According to PET-OMAD-S (machine-learned potential), SrIn (P63/mmc) has a G_VRH of 12.07 GPa, a Young's modulus E in the Hill approximation of 30.28 GPa, a relative energy vs. the R-3m polymorph of 62.66 meV/atom, a Poisson's ratio (Voigt–Reuss–Hill average) of 0.255, a polycrystalline P-wave velocity of 2.942 km/s and a S-wave velocity of the polycrystalline material of 1.687 km/s.
According to PBEsol, YAB (YAl3B4O12) (R32) (at 4 GPa) has a mean atomic volume of 9 Å3/atom. In experiments on YAl3B4O12 (R32) at ambient pressure, the volume is 9.02 Å³/atom (diffraction).
According to r²SCAN+D3(BJ), C4H10Se (P1) (using the C4H10S cell parameters) (remark: doubtful: a control may not isolate what it is meant to, or may not be quite as described) has a hole conductivity effective mass (directional harmonic mean) of 2.976 m0.
At the HSE06 level, W3Au (Pm-3n) (+1.6% [111] uniaxial strain) (remark: doubtful) shows a density of states N(E) averaged over approximately E_F ± 0.2 eV of 0.600 states/eV per atom.
According to r2SCAN, La3Y2LuO9 (P3m1) (remark: doubtful) has a hole conductivity effective mass (directional harmonic mean) of 4.928 m0.
At the SevenNet-0 (machine-learned potential) level, Co2AgRu4 (Imm2) (remark: doubtful: it relaxed to a cell whose proportions differ from the given one's by over 8%; without LO-TO splitting) shows a highest Γ-point phonon frequency of 225 cm-1.
According to r2SCAN, ordered Al0.875In0.125P (P-3m1) has a 589 nm reflectivity of 47.28 %, a real part of the complex refractive index at 589 nm of 5.065, an optical extinction coefficient at a wavelength of 589 nm of 1.283, a real part of the complex refractive index at 193 nm of 1.266 and an optical extinction coefficient at a wavelength of 193 nm of 3.158.
At the LDA level, TaV3B4 (Cm) (Imm2 order) (remark: doubtful: it includes the strain energy of another functional's geometry) shows an E − E(Cm ordering) of 0.040 meV/atom.
At the PET-OMat-S (machine-learned potential) level, Au2FeGeSe4 (Pmn21) (remark: not the ground state; doubtful: it relaxed to a cell whose proportions differ from the given one's by over 8%) shows a formation energy from the elements of -0.1 eV per atom.
According to EV93, ordered In0.125Ga0.375Al0.5N (P3m1) (+1.5% [0001] uniaxial strain) has a hole conductivity effective mass (directional harmonic mean) of 0.821 m0.
At the HSE06 level, fergusonite LuNbO4 (C2/c) (-2% uniaxial strain along [010]) shows a calculated E_g of 5.3 eV.
According to r2SCAN, CaCu6As2 (P4/mmm) has a volumetric mass density of 6.898 g/cc, an average nearest-neighbor distance of 2.510 Å, an a of 4.024 Å, a unit cell dimension c of 8.491 Å and a ⟨d_NN⟩ (Ca site, 16-fold coordination) of 3.313 Å.
According to HSE12, SmAsO4 (samarium arsenate) (I41/a) has a mean atomic volume of 12 Å3/atom.
At the MACE-MPA-0 (machine-learned potential) level, Mn2Fe5Ni (P4mm) shows an elastic stiffness c44 of 116.8 GPa, a Poisson's ratio (Voigt–Reuss–Hill average) of 0.282, a polycrystalline P-wave velocity of 5.252 km/s, a S-wave velocity of the polycrystalline material of 2.896 km/s and a Debye temperature derived from elastic moduli of 422.8 K.
According to PET-MAD-S 1.6 (machine-learned potential), ordered InAs0.2Sb0.8 (R-3m) (at 6 GPa) has a mean atomic volume of 25 Å3/atom.
At the r2SCAN level, FeCoF6 (R-3) shows a formation energy from the elements of -2.4 eV per atom.
According to rigid-ion Morse (force field), TiGeO4 (I-4) ((001) plane strained biaxially by +1.5%) (remark: doubtful) has a mean atomic volume of 22 Å3/atom.
At the PBEsol level, Mo2WPt6Cu3 (Cmmm) ((001) plane strained biaxially by -2%) shows a density of states N(E) averaged over approximately E_F ± 0.4 eV of 0.533 states/eV per atom, an energy difference ΔE with respect to the unstrained lattice of 13.79 meV/atom and a mean in-plane stress (negative in compression) of -8.271 GPa.
At the PBEsol level, Li2CaMgCl6 (R3) shows a lowest optical-branch frequency at the BZ center (negative for an imaginary mode) of 92.37 cm-1.
At the HSE06@PBE level, ordered Ge0.5Si0.5O2 (P-421m) shows a calculated E_g of 5.1 eV.
According to r2SCAN, YTa7O19 (yttrium heptatantalate) (P-6c2) ((0001) plane strained biaxially by +1%) has an energy difference ΔE with respect to the unstrained lattice of 3.448 meV/atom and a mean in-plane stress (negative in compression) of 4.351 GPa.
At the r²SCANh level, Al4CO4 (aluminum tetraoxycarbide) (Cmc21) shows a calculated lowest direct bandgap of 5.187 eV and a median photon energy of the optical transitions of 10.56 eV.
According to SevenNet-0 (machine-learned potential), Li2MgSn (F-43m) has a mean atomic volume of 20 Å3/atom.
At the SevenNet-0 (machine-learned potential) level, AuAgCl6 (P312) shows an elastic stiffness c11 of 17.26 GPa, an elastic stiffness c12 of 16.76 GPa, an elastic stiffness c13 of 13.27 GPa, an elastic stiffness c33 of 35.31 GPa and an elastic stiffness c44 of 5.06 GPa.